DFT results

- tetragonal O4SiSn [I41/amd, no. 141]: DFT-PBEsol volume 10.7 Å³ per atom
- orthorhombic BaO3Ti [Amm2, no. 38], under biaxial strain of -1.2% in the (001) plane: DFT-PBEsol volume 12.6 Å³ per atom [experiment: unstrained BaO3Ti (Amm2): volume = 12.87 Å³/atom (diffraction)]
- rhombohedral Mo4Nb [R-3m, no. 166]: PET-OMAD-S (machine-learned potential) volume 16.2 Å³ per atom
- tetragonal Al2Ga4N8SbSc [I-4m2, no. 119]: DFT-PBE volume 12.7 Å³ per atom
- monoclinic PtSnTe4 [P2/m, no. 10], under biaxial strain of -2% in the (010) plane: rev-vdW-DF2 volume 27.2 Å³ per atom
- cubic O3SrTi [Pm-3m, no. 221], uniaxial strain ∥ [110]: -1.2%: DFT-PBEsol volume 11.8 Å³ per atom [experiment: unstrained O3SrTi (Pm-3m): volume = 11.91 Å³/atom (diffraction)]
- tetragonal Se3W [P-421m, no. 113]: DFT-PBE volume 43.5 Å³ per atom
- cubic HfO2 [Fm-3m]: DFT-PBE volume 10.7 Å³ per atom [experiment: volume = 11.15 Å³/atom (diffraction)]